Simulation summary

According to DFT-HSE06, Pd2Ag3 (C2/m) (remark: without LO-TO splitting) has a highest optical phonon frequency at Γ of 168 1/cm.
According to DFT (LDA), TiRhCuSn (No. 216) (remark: without LO-TO splitting) has a highest optical phonon frequency at Γ of 213 1/cm.
According to DFT-r2SCAN, quartz (SiO2) (No. 154) (under an applied pressure of 4 GPa) (remark: without LO-TO splitting) has a highest optical phonon frequency at Γ of 1155 1/cm. Measurements on SiO2 (P3221) at ambient pressure find a highest zone-centre phonon of 1157 cm⁻¹ (1.5 K, infrared reflectivity fit).
At the DFT-PBEsol level, LT-ZrMo2O8 (ε_biax = -0.8% in the (001) plane) (remark: without LO-TO splitting) shows a highest optical phonon frequency at Γ of 1000 1/cm.
At the DFT-PBEsol level, AgBr3 (No. 166) (remark: without LO-TO splitting) shows a highest optical phonon frequency at Γ of 178 1/cm.
According to DFT-PBEsol, RbInPH (No. 186) (remark: without LO-TO splitting) has a highest optical phonon frequency at Γ of 1500 1/cm.
At the PET-MAD-S 1.6 (machine-learned potential) level, roquesite (CuInS2) (ε_biax = -1% in the (100) plane) (remark: without LO-TO splitting) shows a highest optical phonon frequency at Γ of 319 1/cm. Experiment gives unstrained CuInS2 (I-42d) a highest zone-centre phonon of 328 cm⁻¹ (infrared spectroscopy).
At the DFT-r2SCAN level, LaBiRuAlO6 (No. 146) (under an applied pressure of 3 GPa) (remark: without LO-TO splitting) shows a highest optical phonon frequency at Γ of 736 1/cm.
According to DFT-PBEsol, PtAu5 (No. 65) (ε_biax = -2.4% in the (100) plane) (remark: without LO-TO splitting) has a highest optical phonon frequency at Γ of 172 1/cm.
According to DFT-r2SCAN, Ba2YO3F (No. 129) (remark: without LO-TO splitting) has a highest optical phonon frequency at Γ of 566 1/cm.
According to DFT-r2SCAN, CdZn2SSe2 (No. 8) (uniaxial strain ε = +3% along [100]) (remark: without LO-TO splitting) has a highest optical phonon frequency at Γ of 286 1/cm.
At the DFT-PBEsol level, CsAuCuTe2 (No. 67) (remark: without LO-TO splitting) shows a highest optical phonon frequency at Γ of 196 1/cm.